B4P2AsSb (Pmm2), +2% strain applied along the [001] axis by GFN1-xTB (tight binding) → calculated energy band gap 1.16 eV
NaAuC2N2 (R-3) by PBE0@PBE → calculated energy band gap 3.28 eV
α-BeSO4, -3% strain applied along the [110] axis by r2SCAN → calculated energy band gap 7.95 eV
Ga3AlO6 (R3) by HSE06@PBE → calculated energy band gap 5.06 eV; vs measured: Al0.5Ga1.5O3 (alloy, monoclinic beta, C2/m): band gap 5.15 eV (film, XPS energy loss onset)
ordered CdS0.5Se0.5 (P-4m2) by HSE06@PBE → calculated energy band gap 1.50 eV
cubic Na3SbSe4 (I-43m), +2.4% biaxial strain in the (001) plane by GW (G0W0@PBE) → calculated energy band gap 2.14 eV
zinc-blende CdTe (F-43m), +1.5% biaxial strain in the (001) plane by GW (G0W0@PBE) → calculated energy band gap 1.20 eV; vs measured: unstrained CdTe (zincblende, F-43m): band gap 1.49 eV (298 K, direct)
ordered FeGe0.25Si0.75 (R3) by rSCAN → calculated energy band gap 0.28 eV
YAlO3 (Cm) by HSE06@PBE → calculated energy band gap 4.13 eV
RuTe2 (Pa-3), +3% biaxial strain in the (001) plane by B3LYP (remark: doubtful: the step to a band edge, which was taken from another method's bands, may not hold here) → calculated energy band gap 1.37 eV; vs measured: unstrained RuTe2 (Pa-3): band gap 0.39 eV (single crystal, optical absorption)
LiAu7O4 (C2/m) by PBEsol0 → calculated energy band gap 2.11 eV
HgTlTe (Pnma) by HSE06 → calculated energy band gap 0.00 eV
ordered W0.5Mo0.5O3 (P4mm), (001) in-plane biaxial strain of -2% by HSE06@PBE → calculated energy band gap 1.79 eV
2H-ZnS by PW91 → calculated energy band gap 2.07 eV; vs measured: band gap 3.89 eV (2H)
NaLaZr2O6 (Imm2), +1.2% biaxial strain in the (001) plane by HSE06@PBE → calculated energy band gap 5.68 eV
ordered Sc0.5In0.5N (P-6m2), +2.4% strain applied along the [0001] axis by r2SCANh → calculated energy band gap 1.40 eV
HfPtSi (F-43m) by PW91 → calculated energy band gap 1.27 eV
MgGeO2 (C2/m) by HSE06@PBE → calculated energy band gap 3.40 eV
LaLuO3 (P3m1), +3% (0001) biaxial strain, out-of-plane dimension fixed by HSE03 → calculated energy band gap 5.08 eV; vs measured: unstrained LaLuO3 (perovskite, Pnma): optical gap 5.6 eV
Pd3Pb2S2 (R-3m), +2% uniaxial strain along [11-20], other dimensions held by PBEsol → calculated energy band gap 0.00 eV
ordered InSe0.5S0.5 (P-3m1), (0001) in-plane biaxial strain of -3% by HSE06 → calculated energy band gap 1.76 eV
Sb2SSeI2, 2D slab, biaxial in-plane strain ε = -1.5% by HSE06@PBE → calculated energy band gap 2.36 eV
Sb2FeGaO6 (R3), -4.5% (0001) biaxial strain, out-of-plane dimension fixed by PBE (remark: doubtful) → calculated energy band gap 0.81 eV
In2Al2N3As (Pm), +3.38% shear strain between [100] and [010] by PBE+D4 → calculated energy band gap 0.00 eV
Ga2ScBN4 (Pm) by vdW-DF → calculated energy band gap 2.65 eV
SiC (P3m1) by RPBE → calculated energy band gap 1.76 eV; vs measured: SiC (6H): band gap 3.0 eV (indirect, approximate)
Sr2Pd2In (C2/c) by PBEsol → calculated energy band gap 0.00 eV
WMo6CrN8 (Pm), (001) in-plane biaxial strain of +1% by r2SCAN → calculated energy band gap 0.00 eV
ZrSi5Ge6 (P3m1) by HSEsol → calculated energy band gap 0.48 eV
TiTaW2 (Pmmm) by LDA → calculated energy band gap 0.00 eV
Ni3IrGe2Si2 (I4mm), -2% uniaxial strain along [110] by r2SCAN → calculated energy band gap 0.00 eV
ZrSiO4 (Cmmm) by HSE03 → calculated energy band gap 2.74 eV; vs measured: ZrSiO4 (body-centred tetragonal, I41/amd): band gap 6.5 eV (approximate)